C9H9FN2O (P-1): calculated and measured properties

Volume
- calculated, r2SCAN+rVV10: 9.03 Å³/atom
- expt.: 9.83 Å³/atom (296 K, diffraction)